DFT results

Within r²SCAN, the (0 0 1) facet of YThSi2 (Pmma) (remark: on the Th side of (001), next to Th, at a higher saddle than the lowest, with the bond at 1.29 Å) is found to have a transition-state energy E_TS for dissociative adsorption of N2 (r²SCAN) of -0.87 eV.
Within r²SCAN, RbCu2I3 (Cmcm) is found to have an atomic volume of 35 A^3/atom.
LaPdAsO (R-3m) was studied in r²SCAN, where its formation energy equals -2.0 eV/atom.
Within r²SCAN, YbRh3Ge2 (Imma) is found to have a theoretical band gap of 0.0 eV.
Within r²SCAN, RhAuSn3 (R3m) is found to have a shear modulus G of 25 GPa and a Young modulus of 68 GPa.
Within r2SCAN+U, scaled to measurement, Sr3In2Ge3O12 garnet is found to have a Mn²⁺ emission energy (r2SCAN+U) of 2.18 eV.
Ba2SbF (R-3m) was studied in r2SCAN+rVV10, where its atomic volume equals 32 A^3/atom.
Experimentally, Sb2Te3 (R-3m) has a band gap of 0.3 eV (300 K). Within r2SCAN+rVV10, Sb2Te3 (diantimony tritelluride) (P21/c) is found to have a theoretical band gap of 0.5 eV.
Within GGA-PBEsol, MgZn2Te3O12 (P4/m) is found to have a shear modulus G of 30 GPa and a Young modulus of 80 GPa.
ErPt2Al3 (P6/mmm) was studied in r²SCAN, where its incompressibility equals 146 GPa.
LaNiC2 (lanthanum nickel dicarbide) (Amm2) was studied in r²SCAN, where its net magnetic moment μ equals 0.0 μB per atom.
Within r2SCAN+rVV10, Rb4ZnTe5 (C2/c) is found to have a ρ_calc of 4.50 g/cc and a cohesive energy per atom of 2.68 eV/atom.
Within r2SCAN+rVV10, the (1 1 0) facet of K2NiF4-type dicalcium germanate is found to have a γ_surf of 1.3 J/m^2.
Within r2SCAN+U, WTeO6 (P21/c) is found to have an atomic volume of 12 A^3/atom.
The (1 0 0) facet of Ti5Os8Sn3 (Pm-3m) was studied in r2SCAN+rVV10, where its electron work function equals 4.1 eV.
Within r²SCAN, Rh4Ga3Sn (P4/mmm) is found to have a formation energy of -0.6 eV/atom.
Within HSE, Sb2O4(SO4) (P2/c) is found to have a theoretical band gap of 3.6 eV.
Within r²SCAN, RbKBa5Nb8O26 (P4/mmm) is found to have a net magnetic moment μ of 0.0 μB per atom.
ZnAlAsS (R3m) was studied in DD-r2SCANH with spin-orbit coupling, where its energy by which the lowest direct gap exceeds the band gap with the DD-r2SCANH functional equals 0.00 eV.
Within r²SCAN, the (310) surface of Ti2WAl (Fm-3m) is found to have a γ_surf of 2.5 J/m^2.
The (11-20) facet of BiInF6 (R-3) was studied in r2SCAN+rVV10, where its γ_surf equals 0.6 J/m^2.
Within r²SCAN, Gd3CuO6 (P-1) is found to have a ρ_calc of 7.85 g/cc, a signed distance to the hull of all other phases (positive above) of 14 meV per atom and a cohesive energy per atom of 6.27 eV/atom.
Within r²SCAN, WMnIr2 (P4/mmm) is found to have an E(lowest non-FM order) − E(FM) of -214 meV per magnetic atom.
MnCoNiGe (P42/mmc) was studied in r²SCAN, where its shear modulus G equals 84 GPa and its Young modulus equals 218 GPa.
As measured, SiC (P63mc) has a band gap of 3.26 eV (4H polytype). 4H-carborundum was studied in HSE, where its theoretical band gap equals 3.1 eV.
high-temperature tetragonal niobium oxide phosphate was studied in the study of doping limits (r2SCAN, against HSE06's band edges), where its E_F − E_V at the p-type doping limit equals 1.60 eV and its n-type doping limit below the conduction band minimum equals -0.78 eV.
ZnInSbTe (Pmn21) was studied in r2SCAN+rVV10, where its ρ_calc equals 5.69 g/cc, its signed distance to the hull of all other phases (positive above) equals 28 meV per atom and its cohesive energy per atom equals 2.75 eV/atom.
Within r²SCAN, NiIn3 (P42/mnm) is found to have an atomic volume of 21 A^3/atom.
CaSbAsO6 (P312) was studied in r2SCAN+rVV10, where its formation energy equals -2.0 eV/atom.
Within r²SCAN, YAl(BO3)2 (R-3) is found to have a net magnetic moment μ of 0.0 μB per atom.
Na4CuAgBi2 (C2/m) was studied in HSE, where its theoretical smallest direct gap equals 1.05 eV and its theoretical band gap with SOC equals 0.64 eV.
Within HSE06, as a correction to r2SCAN+rVV10, the (1 3 1) facet of K7AsS2 (Cmcm) is found to have an ionisation energy calculated with HSE06 of 2.02 eV and an electron affinity χ of the lowest-energy surface calculated with HSE06 of 0.51 eV.